- titanium arsenide [F$\bar{4}$3m]: r2SCAN meta-GGA volume 23.6 Å³ per atom
- Ta$_{2}$N$_{2}$PBr [Pc]: PBE+D3(BJ) lattice constant a 8.445 Å, lattice constant b 5.147 Å, lattice constant c 5.238 Å, density 7.514 g/cm³, mean distance to the nearest neighbour 2.219 Å, β of the conventional cell 103.6 °
- K$_{2}$Na$_{2}$OI$_{2}$ [I4/mmm]: SevenNet-l3i5 (machine-learned potential) volume 32.4 Å³ per atom
- AgPd$_{2}$Sn [R3m]: DFT (PBE) (remark: doubtful: it includes the strain energy of another functional's geometry) formation energy -0.28 eV per atom
- FeO [Fm-3m], +1.5% uniaxial strain along [111]: DFT (PBEsol) volume 9.6 Å³ per atom; vs measured: unstrained FeO (Fm-3m): volume = 10.12 Å³/atom (298 K, diffraction)
- InGa3AlP5 [R3m], +0.75% biaxial strain in the (0001) plane: DFT (PBEsol) hole mass (harmonic mean over directions) 0.261 m_e, energy relative to the unstrained cell 1.292 meV/atom, mean in-plane stress, positive in tension 1.286 GPa
- PbHfH$_{6}$ [R$\bar{3}$m], keeping the BaHfH$_{6}$ lattice: DFT (PBE) calculated band gap 0.00 eV
- ScF3 [Pm-3m]: vdW-DF2 (remark: without LO-TO splitting) highest zone-center phonon 461 cm⁻¹; vs measured: highest zone-centre phonon = 520 cm⁻¹ (powder, infrared absorption band)
- Ge3Si5 [P3m1]: r2SCAN+rVV10 (remark: doubtful: it includes the strain energy of another functional's geometry) formation energy 0.03 eV per atom
- ordered Al$_{0.75}$Ga$_{0.25}$P [P$\bar{4}$3m], +0.8% biaxial strain parallel to (111): PET-OMat-S (machine-learned potential) volume 21.1 Å³ per atom
- L12 lanthanum tristannide, uniaxial strain ∥ [001]: +1.5%: DFT-LDA energy relative to the unstrained cell 1.070 meV/atom, uniaxial stress, positive in tension 0.806 GPa
- indium oxybromide [Pmmn], uniaxial strain ∥ [010]: +1.5%: PBE+D3(BJ) (remark: without LO-TO splitting) highest zone-center phonon 576 cm⁻¹
- CdHg4Te5 [I-4m2]: SevenNet-0+D3(BJ) (machine-learned potential) (remark: without LO-TO splitting) highest zone-center phonon 144 cm⁻¹; vs measured: Hg0.8Cd0.2Te (alloy, F-43m): highest zone-centre phonon = 154.2 cm⁻¹ (film, 30 K, far-infrared reflectivity)
- nickel orthotellurate [R3]: mBJ calculated band gap 1.90 eV; vs measured: optical gap = 2.6 eV (roughly, the onset of strong interband transitions, at 4.2 and 300 K, from optical transmittance, on a single crystal)
- MoCoAl$_{10}$ [R$\bar{3}$], +2.4% equibiaxial strain in (0001), other strain components zero: DFT-LDA calculated band gap 0.00 eV
- TiW [Pm-3m], -1.2% uniaxial strain along [111]: r2SCAN meta-GGA (remark: without LO-TO splitting) highest zone-center phonon 252 cm⁻¹
- AuBiTeSe [R3m]: DFT (PBE) volume 26.8 Å³ per atom
- WO3 [Pm-3m], +1.6% biaxial strain in the (110) plane: GW (G0W0@PBE) calculated smallest direct gap 2.175 eV; vs measured: unstrained WO3 (P21/c): smallest direct gap = 3.5 eV (direct optical gap, photoelectrochemical)
- ordered In$_{0.5}$Ga$_{0.5}$Sb [Cm]: MACE-MPA-0 (machine-learned potential) formation energy 0.00 eV per atom
- Al$_{3}$B$_{3}$N$_{5}$P [P$\bar{6}$m2]: rev-vdW-DF2 volume 13.4 Å³ per atom
- LiMg$_{2}$ [P6$_{3}$/mmc], uniaxial strain ∥ [0001]: +2%, transverse dimensions constant: DFT (PBEsol) (remark: doubtful) density of states within about 0.2 eV of the Fermi level 0.388 states/eV per atom
- Sc$_{2}$GaP$_{3}$ [P$\bar{6}$m2]: PET-OMat-S (machine-learned potential) formation energy -0.83 eV per atom
- HfZrS2Se2 [P3m1], +2.4% biaxial strain in the (0001) plane: r2SCANh calculated smallest direct gap 1.856 eV
- IrNbS [Pmn2$_{1}$]: r2SCAN meta-GGA calculated band gap 0.55 eV